CuAuTe (space group Cmcm) | HSE06 | calculated band-gap energy: 0.00 eV
Ge2SSe (space group Pmc21) | LDA | bulk elastic modulus: 43 GPa
Al3RuSc4 (space group Im-3m) | PET-OMat-S (machine-learned potential) | ΔE_f: -0.50 eV per atom
FePt (space group P-6m2) | revTPSS | magnetization M: 1.60 μB per atom; vs experiment: FePt (P4/mmm): saturation moment per atom 1.7 μB (magnetization)
NaAgS (space group I4/mmm) | MACE-MPA-0 (machine-learned potential) | ΔE_f: -0.63 eV per atom
MnSe2Zn (space group Cm) | MACE-MPA-0 (machine-learned potential) | V/N: 24.9 Å³ per atom
Ge2O4Sn (space group Pbam) | PBEsol | directionally averaged hole effective mass (harmonic mean): 1.074 mₑ
Cd3HgSe5Zn (space group Cc) | PBEsol (remark: doubtful: the gap is so narrow that the bands may be inverted) | CBM effective mass: 0.03 mₑ
α-CsCl (space group Pm-3m), at 1 GPa | PBEsol | calculated band-gap energy: 5.14 eV; vs experiment: CsCl (Pm-3m) at ambient pressure: band gap 8.1 eV
Sc2AlRuO6 (space group R3) | PBE | crystallographic density D_x: 4.852 g/cm3 | mean nearest-neighbour (NN) spacing: 1.975 Å | unit cell dimension a: 5.180 Å | unit cell dimension c: 13.87 Å | mean Sc-site bond distance (CN = 6): 2.139 Å
Y4AsO4Cl (space group P2/m) | MACE-MPA-0 (machine-learned potential) | V/N: 17.6 Å³ per atom
Ta (tantalum) (space group Fm-3m) | PBEsol | DOS near E_F (about ±0.2 eV): 1.175 states/eV per atom | average Fermi velocity: 5.872 10⁵ m/s | E − E_bcc: 271.3 meV atom⁻¹
Cd2ClP (space group R3m) | PBEsol | unit cell dimension a: 4.289 Å | unit cell dimension c: 20.53 Å | crystallographic density D_x: 4.436 g/cm3 | mean nearest-neighbour (NN) spacing: 2.524 Å | shortest Cl–neighbor distance in the first coordination shell: 2.740 Å | longest Cl–neighbour distance in the first coordination sphere: 3.034 Å
BGaNP (space group P3m1), P = 5 GPa | PBE (remark: without LO-TO splitting) | highest phonon wavenumber at q = 0 (without LO–TO splitting): 887 cm^-1
MoReTe4, isolated sheet, uniaxial strain ε_xx = +0.8%, x ∥ shortest lattice vector | PBEsol | workfunction: 4.42 eV
rutile tantalum dioxide, biaxially strained by -0.5% in the (001) plane | PBE | V/N: 11.9 Å³ per atom; vs experiment: unstrained TaO2 (I41/a): volume 11.31 Å³/atom (diffraction)